First-principles data

compound	space group	case	functional	remark	result	experiment
Sc2Co4BCSi2	Amm2, no. 38	-	DFT (LDA)	-	V/N 11.0 Å3/atom	-
CdHfN2	R-3m, no. 166	-0.8% biaxial strain in the (0001) plane	DFT-PBEsol	doubtful: two programs disagree under PBEsol	optical anisotropy Δn (ne − no) -0.199	-
IrSiGe	Pmn21, no. 31	-	vdW-DF-cx	-	density of states N(E) averaged over approximately EF ± 0.4 eV 0.380 states/eV per atom	-
Mg3GeTe4	I-42m	-	WC	-	heat of formation -0.55 eV/atom	-
ScZrSnN	P63mc, no. 186	-	hybrid DFT (HSE06)	-	computed band gap 0.00 eV	-
Cd3Be2S4Se	R3m, no. 160	-	mBJ	-	directionally averaged hole effective mass (harmonic mean) 0.557 m_0	-
Mg2CdZnO4	P-4m2	+2% biaxial strain in the (001) plane	hybrid DFT (HSE06)	-	computed band gap 2.92 eV	-
SeO2	Pmc21	+1% uniaxial strain along [010]	rVV10	doubtful: it relaxed to a cell whose proportions differ from the given one's by over 8%	V/N 14.7 Å3/atom	unstrained SeO2 (P42/mbc): volume = 14.65 Å³/atom (173 K, diffraction)
NaLiCdO2	C2/m	-	DFT (r2SCAN)	-	V/N 12.8 Å3/atom	-
ScHBr2	P63/mmc, no. 194	on the lattice of LuHBr2	HSE06+D3(BJ)	-	computed band gap 3.51 eV	-
BeTe	P42/mnm	+2% uniaxial strain along [110], other dimensions held	hybrid DFT (HSE06)	-	computed lowest direct bandgap 3.007 eV	unstrained BeTe (F-43m): smallest direct gap = 4.2 eV
EuFeGe3	I4mm, no. 107	-	DFT-PBEsol	-	C13 69.26 GPa; C33 155.7 GPa; C44 42.28 GPa; largest atomic spin magnetic moment 6.625 μB; VRH Poisson's ratio 0.296; isotropic aggregate VP 4.474 km s⁻¹	-